Calculated properties

formula & space group & system & experiment & method & remark & result \\
\hline
tetragonal Ca$_2$LaPt$_2$ & I4/mmm & - & - & DFT (PBEsol) & - & mean density of states in a window of roughly ±0.4 eV centred on E$_F$ 0.619 states/eV per atom \\
YPdNiIn & F-43m & - & - & DFT (PBEsol) & - & stiffness matrix element C44 41.53 GPa; Poisson's ratio (Hill) 0.360; longitudinal acoustic velocity (polycrystalline average) 4.377 km s⁻¹; polycrystalline shear wave velocity 2.050 km s⁻¹; θ$_D$ from elastic constants 263.7 K \\
ScIrSn & P-62m & (10-10) surface, 19.5 Å film & - & r2SCAN+D3(BJ) & - & surface energy 1.93 J m-2 \\
MgTl2SiTe3Se & Cm & - & - & TASK & - & orientationally averaged effective hole mass (harmonic average) 0.620 m_e \\
In2Al2AsSb3 & P1 & (010) surface, 8.8 Å film & - & PET-OMAD-S+D3(BJ) (machine-learned potential) & - & surface energy 0.74 J m-2 \\
tetragonal TiNbMnRu & P4mm & - & - & DFT (PBEsol) & - & stiffness matrix element C33 439.1 GPa; stiffness matrix element C44 71.39 GPa; Poisson's ratio (Hill) 0.311; longitudinal acoustic velocity (polycrystalline average) 6.473 km s⁻¹; polycrystalline shear wave velocity 3.387 km s⁻¹; θ$_D$ from elastic constants 467.5 K \\
cubic TlTaF$_6$ & Fm$\bar{3}$m & (001) surface, thickness t = 9.4 Å & - & HISS & - & EA 2.29 eV \\
Y2CoZn & P4/mmm & - & - & DFT (PBEsol) & - & a-axis lattice constant 3.371 Å; c 7.010 Å; density ρ 6.298 g/cm^3; mean nearest-neighbor separation 2.919 Å; shortest interatomic distance 2.877 Å \\
trigonal PdNiAgIn$_2$ & P3m1 & - & - & DFT-LDA & - & calculated VBM–CBM gap 0.00 eV \\
Ti2Pt2InSb & I-42d & - & - & HSE06 hybrid DFT & - & optical transition energy (median) 3.446 eV \\
rhombohedral LiF$_2$H & R$\bar{3}$m & neutral Li vacancy ($\mathrm{V_{Li}}$), 32-atom supercell, elemental reference states & - & DFT-LDA & doubtful: it includes the strain energy of another functional's geometry & formation energy 7.64 eV \\
triclinic Pt$_2$Pd$_8$Bi & P$\bar{1}$ & neutral Pd vacancy ($\mathrm{V_{Pd}}$) (site 3 of 4), 33-atom supercell, elemental reference states & - & HSE06 hybrid DFT & doubtful: it includes the strain energy of another functional's geometry & formation energy 0.97 eV \\
hexagonal Hf$_4$AuSnN$_2$ & P$\bar{6}$m2 & neutral antisite Hf on the Au sublattice ($\mathrm{Hf_{Au}}$), 32-atom simulation cell & - & r2SCAN meta-GGA & - & mean density of states in a window of roughly ±0.4 eV centred on E$_F$ 0.411 states/eV per atom \\
tetragonal SrCo$_2$Ga$_2$ & I4/mmm & (100) surface, thickness t = 8.3 Å & - & PBEsol+DMFT & - & calculated VBM–CBM gap 0.00 eV \\
rhombohedral InBiTe$_2$ & R3m & (11$\bar{2}$0) surface, thickness t = 6.6 Å & - & TASK & - & ionization potential 4.45 eV \\
Ni2ZrGe2 & P4/nmm & (100) surface, 5.7 Å film & - & TM & - & work function φ 4.30 eV \\
monoclinic VMo$_4$GeSi$_2$ & C2/c & Al replacing Ge ($\mathrm{Al_{Ge}}$), site fraction 1/4 & - & DFT-LDA & doubtful: it includes the strain energy of another functional's geometry & substitutional energy -0.47 eV \\
Ta5W4Pt & P4/mmm & (110) surface, 4.6 Å film & - & DFT (PBEsol) & - & surface energy 2.89 J m-2 \\
Hf4NbC2N3 & I4mm & - & - & PET-OMAD-S (machine-learned potential) & - & lowest zone-center optical phonon frequency (negative if imaginary) 82.78 cm-1 \\
orthorhombic Sc$_3$InO$_2$ & Pmmn & neutral interstitial Sc ($\mathrm{Sc_{i}}$), 24-atom supercell, elemental reference states & - & r2SCAN+rVV10 & - & formation energy 3.85 eV \\
rhombohedral Hf$_2$ZrNbN$_4$ & R$\bar{3}$m & - & - & PET-OMat-S (machine-learned potential) & - & lowest zone-center optical phonon frequency (negative if imaginary) 84.57 cm-1 \\
tetragonal Sr$_3$PbTe$_4$ & P4/mmm & neutral interstitial Sr ($\mathrm{Sr_{i}}$), 32-atom supercell, elemental reference states & - & HSE06 hybrid DFT & doubtful: it includes the strain energy of another functional's geometry & formation energy -0.57 eV \\
monoclinic Ga$_4$Al$_3$As$_7$ & C2 & neutral Al vacancy ($\mathrm{V_{Al}}$) (site 2 of 2), 56-atom supercell, elemental reference states & - & HSE06 hybrid DFT & doubtful: it includes the strain energy of another functional's geometry & formation energy 4.99 eV \\
W2Mo2S7Te & Pm & I substituting for Te, 1 in 4 & - & PET-OMat-S+D3(BJ) (machine-learned potential) & - & substitutional energy 0.36 eV \\
monoclinic Pd$_5$Se & C2/m & - & - & HISS & - & calculated VBM–CBM gap 0.00 eV \\
monoclinic TiTa$_2$Nb$_6$ & C2/m & - & - & PET-MAD-S 1.6 (machine-learned potential) & - & lowest zone-center optical phonon frequency (negative if imaginary) 72.27 cm-1 \\
monoclinic Ti$_4$MoBi & C2/m & (100) surface, thickness t = 14.3 Å & - & PBEsol+DMFT & - & largest screened d-shell local moment in the paramagnetic phase 0.525 μB; largest unscreened (instantaneous) d-shell local moment 1.747 μB; quasiparticle mass renormalisation 1.312 \\
tetragonal TiNi$_4$ & I4/m & (110) surface, thickness t = 11.9 Å & - & HSE06 hybrid DFT & doubtful: it includes the strain energy of another functional's geometry & surface energy 2.33 J m-2 \\
hexagonal MgLaPd & P$\bar{6}$2m & (10$\bar{1}$0) surface, thickness t = 6.6 Å & - & r2SCAN+SOC & doubtful: it includes the strain energy of another functional's geometry & surface energy 1.04 J m-2 \\
trigonal CaZnO$_2$ & P3$_1$21 & - & - & MACE-MPA-0 (machine-learned potential) & - & lowest zone-center optical phonon frequency (negative if imaginary) 34.35 cm-1 \\
Au3Cu5 & Cmmm & - & - & HSE12 & - & mean density of states in a window of roughly ±0.4 eV centred on E$_F$ 0.197 states/eV per atom \\
rhombohedral CuInS$_2$ (copper indium sulfide) & R3m & (11$\bar{2}$0) surface, thickness t = 5.8 Å & bulk CuInS2 (I-42d): band gap = 1.5 eV (optical absorption and thermoreflectance) & DFT (PBEsol) & - & calculated min. direct gap 0.223 eV \\